crystal; symmetry; experiment; theory; atomic volume [Å^3/atom]
MgNi2O4; Pmmn; -; r2SCAN+U; 10.0
Ta4CP2; P-62m; -; r²SCAN; 14.3
Y4N3S; P63/mmc; -; r²SCAN; 16.2
Mn-Pt-Al compound Mn5Pt6Al; Cmmm; -; r²SCAN; 14.7
Ti-Co-In compound Ti3Co2In; P4/mmm; -; r²SCAN; 15.2
KYP4O12; P2_1; volume 13.05 Å³/atom (298 K, diffraction); r²SCAN; 13.1
Y-Ti-Fe compound Y2Ti2Fe15; R-3m; -; r²SCAN; 14.2
scandium hafnium nitride (Sc4HfN4); I4/m; -; r²SCAN; 12.8
YAu6In; Pmm2; -; r²SCAN; 19.1
ordered Ba3As0.5P1.5; R3; -; r2SCAN+rVV10; 41.4
sodium cerium arsenide (Na2CeAs2); P-3m1; -; r2SCAN+rVV10; 25.3
Y3Rh4Zn4; Immm; -; r²SCAN; 18.0
irarsite (IrAsS); P2_13; -; r²SCAN; 16.4
Lu-Co compound Lu3Co; Pnma; -; r²SCAN; 23.1
strontium bismuth fluoride (Sr2BiF2); I4/mmm; -; r²SCAN; 23.8
magnesium ruthenium silicide (MgRu2Si); Fm-3m; -; r²SCAN; 13.2
Ba2CuNpS5; Cmc21; -; r2SCAN+rVV10; 25.3
yttrium rhodium indium arsenide (YRh5InAs2); P4/mmm; -; r²SCAN; 16.4
Pd-Au-Zn compound PdAuZn6; P4/mmm; -; r²SCAN; 14.3
Sc-Pt-Zn compound ScPt3Zn2; P4/mmm; -; r²SCAN; 15.1
magnesium aluminum vanadium sulfide (MgAlVS4); Imma; -; r²SCAN; 19.1
terbium manganese indium bromide (TbMnInBr6); P-31c; -; r2SCAN+U+rVV10; 33.5
cesium potassium strontium iodide (Cs3K3SrI8); R-3m; -; r2SCAN+rVV10; 51.6
ordered Ag3In0.2Al0.8; P4/mmm; -; r²SCAN; 17.0
ordered BaAu3Ge0.5Si0.5; C2/m; -; r²SCAN; 24.0
cerium cobalt titanium sulfide (Ce2CoTiS5); Cmc2_1; -; r²SCAN; 20.0
ordered Hf0.5Zr4.5Sn; P4/mmm; -; r²SCAN; 22.6
KAgS2O7; P-1; -; r²SCAN; 14.3
RhH2Cl6; C2/c; -; r2SCAN+rVV10; 21.1
sodium lead titanium oxide (NaPbTi2O6); C2/c; -; r²SCAN; 15.0
Y-In-Al compound YIn2Al; P4/mmm; -; r²SCAN; 22.7
cerium zinc germanide (CeZnGe); P6_3/mmc; -; r²SCAN; 22.3